Q: What does hybrid DFT (HSE06) give for Ca3AsCl3 (space group Pm-3m, No. 221)?
A: The calculated lowest direct bandgap is 2.73 eV.

Q: What does r²SCAN+rVV10 give for Zn2P2Se6 (space group R-3, No. 148)?
A: The calculated lowest direct bandgap is 1.96 eV.

Q: What does hybrid DFT (HSE06) give for Rb2WO2F4 (space group Cm)?
A: The calculated lowest direct bandgap is 5.88 eV.

Task: estimate the HSE06+D3 result for WO2Cl2 (space group Cc, No. 9).
Answer: calculated lowest direct bandgap 3.38 eV and ρ 4.71 g/cm³
Measurements on WO2Cl2 (Cc) find a band gap of 2.8 eV (UV-vis diffuse reflectance). Measurements on WO2Cl2 (phase not stated) find a density of 4.67 g/cm³.

Task: estimate the DFT (r2SCAN) result for GaAl3O6 (space group Pna21).
Answer: calculated lowest direct bandgap 4.78 eV
In experiments on GaAl3O6 (alloy, R-3c), the band gap is 7.88 eV (film, XPS energy-loss onset).

Q: What does hybrid DFT (HSE06) give for Cs2Sr2W3O12 (space group P2_13, No. 198)?
A: The calculated lowest direct bandgap is 6.12 eV.

Task: estimate the DFT (r2SCAN) result for NaScGeO4 (space group Pnma).
Answer: calculated lowest direct bandgap 4.40 eV

Task: estimate the hybrid DFT (HSE06) result for dolomite-type BaTi(BO3)2 (space group R-3, No. 148).
Answer: calculated lowest direct bandgap 4.24 eV